crystal	symmetry	measured	method	remark	cell volume per atom [Å^3/atom]
BiTaO4	Pnna	volume = 13.72 Å³/atom (diffraction)	PBE+D3	-	14
Nb2SnC MAX phase	P63/mmc	-	AM05	-	15
Ba2BiInS5	Cmc21	volume = 27.36 Å³/atom (293 K, diffraction)	optB88-vdW	-	28
yttrium indium oxide	P63cm	volume = 13.86 Å³/atom (diffraction)	BLYP	-	15
skutterudite CeRu4P12	-	-	optB86b-vdW	-	15
tolbachite (copper(II) chloride)	-	volume = 21.92 Å³/atom (diffraction)	r²SCAN0	-	23
fluorite-type terbium dioxide	-	volume = 11.85 Å³/atom (diffraction)	PET-OMat (a learned potential that was trained on PBE), at its own relaxed structure and not DFT's	in space group I4/mmm	14
HfB2O5	P21/c	-	AM05	-	8
dimorphite (tetraarsenic trisulfide)	-	volume = 26.28 Å³/atom (diffraction)	PBEsol	-	26
rhombohedral bismuth triiodide	R-3	volume = 42.23 Å³/atom (diffraction)	r²SCAN	-	46
La3LuSe6	Pnnm	volume = 26.68 Å³/atom (193 K, diffraction)	PBEsol	-	26
orthorhombic yttrium fluoride	Pnma	volume = 11.95 Å³/atom (diffraction)	SCAN	-	12
mercury(I) sulfate	P2/c	volume = 16.59 Å³/atom (295 K, diffraction)	HSE06	-	18
YAg2	I4/mmm	-	r²SCAN+D4	-	21
kamiokite (Fe2Mo3O8)	-	volume = 11.20 Å³/atom (diffraction)	revTPSS	-	11
AuIn2	Fm-3m	volume = 22.91 Å³/atom (diffraction)	vdW-DF3-opt2	-	24
KAg2PS4	I-42m	volume = 22.56 Å³/atom (diffraction)	optB86b-vdW	-	22
6H-Ba3ZnSb2O9	-	volume = 14.29 Å³/atom (diffraction)	PBE+D3	-	14
CsGeB3O7	Pna21	volume = 13.69 Å³/atom (293 K, diffraction)	r²SCAN0	-	14
RbBiGeS4	P21/c	volume = 27.41 Å³/atom (153 K, diffraction)	optB88-vdW	-	27
α-aluminum oxide	-	volume = 8.47 Å³/atom (diffraction)	HSEsol	-	8
RbInS2	C2/c	volume = 29.33 Å³/atom (diffraction)	PBEsol	-	29
tetragonal titanium beryllide	-	-	rVV10	-	8
KCu3S2	C2/m	volume = 18.23 Å³/atom (diffraction)	HSE06+D3	-	17